Simulation summary

Crystal  Symmetry  System  Method  Remark  Calculated electronic band gap [eV]  lab value
Zn2AlBiO6  #146  under biaxial strain of -1% in the (11-20) plane  PBE0  -  3.21  -
MgZn7S5Se3  #156  -  TASK  -  3.16  -
ZrMoN2  Amm2  -  HISS  -  0.00  -
PbZnSSe  P63mc  at 3 GPa  r²SCAN-L  -  0.69  -
TiCuAl2  P4/mmm  -  OFR2  -  0.00  -
Au2AgIn2Sn  #115  -  HSE12s  -  0.00  -
ScAl4Sb2P3  #1  -  PBEsol  -  1.16  -
Rb4BeAs2  #166  -  HSE06  -  1.37  -
In5GaP4Sb2  C222  -0.5% uniaxial strain along [010]  LDA  -  0.00  -
AlBr2  #12  -  HSE06+D3  -  3.68  -
As2Se3  #164  under 1 GPa  LDA  -  0.20  As2Se3 (amorphous) at ambient pressure: optical gap 1.7 eV (optical absorption edge)
W2Nb  #63  -  MS2  -  0.00  -
NaAg3HfS4  #215  -  GW (G0W0 from r²SCAN)  -  2.45  -
PbSnSeTe  #38  under biaxial strain of +1% in the (010) plane  HSE06  doubtful: the k-points may have missed a band edge, or a crossing of bands  0.31  -
Zr3MoRh2  #123  -  r2SCAN  -  0.00  -
Hf2TiSe4Te2  #156  under +2.25% shear between [11-20] and [0001]  HSE06+D3(BJ)  -  0.00  -
Pb2CdTeO6  Fm-3m  -  HSE06  -  3.54  -
wurtzite GaP  -  +1.5% equibiaxial strain in (10-10), other strain components zero  HSE06  -  2.07  GaP (P63mc): band gap 2.19 eV (nanostructure, film, 10 K, photoluminescence excitation)
MoTiSe2Te2  #10  -  HSE06  -  0.00  -
BeO  #136  under biaxial strain of +2.4% in the (001) plane  PBEsol  -  6.81  unstrained BeO (wurtzite, P63mc): band gap 10.6 eV
zinc blende CdS  -  -  DD-r²SCANH  -  2.43  band gap 2.53 eV (zincblende)
CsAuHgTe2  Cmme  -  HSE06  -  1.48  -
Zr2HfNbSe8  #12  -  optB86b-vdW  -  0.00  -
γ-InSe  #160  under biaxial strain of -1% in the (0001) plane  HSEsol  -  1.23  unstrained InSe (rhombohedral, R3m): band gap 1.32 eV (indirect)
BaBi2S2O4  #5  -  PBEsol+D3(BJ)  -  0.53  -
CsNaPH  #156  under 1 GPa  QSGW  -  3.10  -
WIrO4  #65  -  r2SCAN  -  0.00  -
Al3InO4  #38  -  evGW0@r²SCAN  -  3.82  -
K3RbAg2Sb2  #6  -  HSE06  -  1.67  -
SrCu2In2  #139  -  HSEsol  -  0.00  -
Al2GeSe  I-42d  on the lattice of Al2GeS  rVV10  -  1.10  -
HfZrSnSe6  #146  -  HSE06  -  0.65  -